DFT results

* Al<sub>3</sub>InO<sub>6</sub> [R3, no. 146], neutral missing oxygen atom (V<sub>O</sub>) (4-fold site), 40-site supercell: HSE06@PBE calculated widest gap in the density of states around E<sub>F</sub> 3.538 eV, calculated highest occupied to lowest unoccupied eigenvalue gap 3.538 eV
* MoWS<sub>2</sub>Se<sub>2</sub> [P-6m2, no. 187], substitutional niobium on the molybdenum site (Nb<sub>Mo</sub>), 1 of 4 replaced: r²SCAN+rVV10 calculated widest gap in the density of states around E<sub>F</sub> 0.688 eV, calculated highest occupied to lowest unoccupied eigenvalue gap 0.000 eV [observed: MoWS2Se2 (alloy, P63/mmc): optical gap 1.74 eV (nanostructure, UV-Vis absorbance)]
* VNbO<sub>5</sub> [Cm, no. 8], neutral niobium-on-vanadium antisite defect (Nb<sub>V</sub>), 28-site supercell: HSE06 hybrid DFT calculated widest gap in the density of states around E<sub>F</sub> 3.185 eV, calculated highest occupied to lowest unoccupied eigenvalue gap 3.185 eV
* Al<sub>3</sub>InN<sub>4</sub> [Pm, no. 6], substitutional scandium on the indium site (Sc<sub>In</sub>), 1 of 4 replaced: HSE06 hybrid DFT calculated widest gap in the density of states around E<sub>F</sub> 3.819 eV, calculated highest occupied to lowest unoccupied eigenvalue gap 3.819 eV
* dolomite-type BaB<sub>2</sub>TiO<sub>6</sub> [R-3, no. 148], neutral missing boron atom (V<sub>B</sub>), 30-site supercell: DFT (PBEsol) (remark: doubtful: the moment doesn't fit the electron count, so bands are partly filled on this k-mesh) calculated widest gap in the density of states around E<sub>F</sub> 2.552 eV, calculated highest occupied to lowest unoccupied eigenvalue gap 0.000 eV
* LiAuF6 [R-3]: HSE06 hybrid DFT calculated widest gap in the density of states around E<sub>F</sub> 4.291 eV, calculated highest occupied to lowest unoccupied eigenvalue gap 4.291 eV
* Al<sub>2</sub>AsP [P-4m2, no. 115]: HSE06@PBE calculated widest gap in the density of states around E<sub>F</sub> 1.918 eV, calculated highest occupied to lowest unoccupied eigenvalue gap 1.918 eV
* BiSnSbTe<sub>4</sub> [R3m, no. 160], neutral missing tin atom (V<sub>Sn</sub>), 28-site supercell: DFT-LDA calculated widest gap in the density of states around E<sub>F</sub> 0.546 eV, calculated highest occupied to lowest unoccupied eigenvalue gap 0.000 eV